DFT results

Within revPBE, Nb<sub>3</sub>Zr<sub>2</sub>N<sub>5</sub> [R-3m] (remark: doubtful: it includes the strain energy of another functional's geometry) is found to have an energy of formation of -1.30 eV per atom. Within PBEsol, ZnGeN<sub>2</sub> [R3m] is found to have a shear modulus (Hill average) of 77.83 GPa, a Young's modulus (Hill average) of 201.4 GPa, an elastic constant C11 of 285.7 GPa, an elastic constant C12 of 120.7 GPa, an elastic constant C13 of 83.78 GPa and an elastic constant C33 of 317.8 GPa. rock-salt KF (+2% uniaxial strain along [001], other dimensions held) was studied in PBEsol (remark: without LO-TO splitting), where its top optical phonon equals 184 cm⁻¹. In experiments on unstrained KF (Fm-3m), the highest zone-centre phonon is 185.8 cm⁻¹. MgCdZn<sub>2</sub>Te<sub>4</sub> [P-4m2] was studied in MACE-MPA-0 (machine-learned potential), where its volume equals 32.7 Å³ per atom. Within PBEsol, Ga2PSb [P-4m2] is found to have an energy of formation of -0.19 eV per atom. Within LDA, TiVMoN3 [P3m1] (at 2 GPa) is found to have a computed band gap of 0.00 eV. Within PBEsol, HfReS<sub>2</sub>Se<sub>2</sub> [P3m1] (on the lattice of MoReS2Se2) is found to have a density of states at the Fermi level of 0.810 states/eV per atom. Within r2SCAN+D3(BJ), Sb<sub>4</sub>Se<sub>3</sub>Te<sub>3</sub> [P2/m] is found to have a computed band gap of 0.00 eV. Measurements on Sb2Se1.5Te1.5 (alloy) find an optical gap of 0.09 eV (optical properties). A two-dimensional structure of WMoS<sub>4</sub> (+1.5% uniaxial strain along a shortest lattice vector, other dimensions held) was studied in HSE06, where its ionization potential equals 6.25 eV. LiCl [P6<sub>3</sub>mc] was studied in PET-OMAD-S (machine-learned potential), where its energy relative to the rocksalt structure equals 15.79 meV/atom. Within HSE06@PBE, In<sub>3</sub>Al<sub>3</sub>PAs<sub>5</sub> [P3m1] (+1.5% biaxial strain in the (0001) plane) is found to have a computed smallest direct gap of 1.310 eV. Within PBEsol, LiBGeO<sub>4</sub> [I-4] (+1.2% biaxial strain in the (001) plane) is found to have a mean electron mass of 0.59 electron masses. Within PBE+D3, LiInO<sub>2</sub> [I4<sub>1</sub>/amd] (-2.4% biaxial strain in the (001) plane) is found to have a volume of 11.2 Å³ per atom. Within PBEsol, tiemannite (HgSe) (+4.5% biaxial strain in the (001) plane, other dimensions held) is found to have an energy relative to the unstrained cell of 35.03 meV/atom and a mean in-plane stress, positive in tension of 3.916 GPa. Within rev-vdW-DF2, SnSb2Se2Te2 [R3m] is found to have a volume of 29.7 Å³ per atom. Within LDA (VWN), Ca<sub>3</sub>ZnF<sub>8</sub> [Cmmm] (remark: doubtful) is found to have a hole mass (harmonic mean over directions) of 4.664 m_e.